DFT results

At the vdW-DF level, LaInTe2 (R3m) (+2% uniaxial strain along [11-20], other dimensions held) shows an elastic strain energy of 2.003 meV atom⁻¹ and a uniaxial stress (tension positive) of 0.765 GPa.

According to WC, ZrCuIn (P63mc) has a volume of 18.6 A^3/atom.

At the DFT-PBEsol level, Cd2Hg2Se3Te (P3m1) shows an elastic tensor component C44 of 11.72 GPa, a ν (Hill average) of 0.370, a longitudinal sound speed in the polycrystalline material of 3.108 km/s, a vt (polycrystal) of 1.412 km/s and a Debye temperature derived from elastic moduli of 152.7 K.

According to LMBJ, 2H-MoTe2 (P63/mmc) (-1% biaxial strain in the (0001) plane) has a theoretical E_gap of 0.87 eV. Experimentally, unstrained MoTe2 (2H, P63/mmc) has a band gap of 1.0 eV.

At the mBEEF level, Sn2CGe (R3m) (remark: doubtful: it includes the strain energy of another functional's geometry) shows an enthalpy of formation of 0.66 eV per atom.

At the r2SCAN+rVV10 level, cubic perovskite SrSiO3 (-1.5% uniaxial strain along [110]) shows an elastic strain energy of 3.224 meV atom⁻¹ and a uniaxial stress (tension positive) of -6.667 GPa.

According to PET-OMAD-S+D3(BJ) (machine-learned potential), Ga8PAs5Sb2 (R3m) (remark: without LO-TO splitting) has a highest optical phonon frequency at Γ of 361 cm-1.

According to LAK, TiFeCoSi (F-43m) has a magnetic moment per atom of 0.25 Bohr magnetons per atom. In the lab, it shows a saturation moment per atom of 0.3108 μB (magnetometry).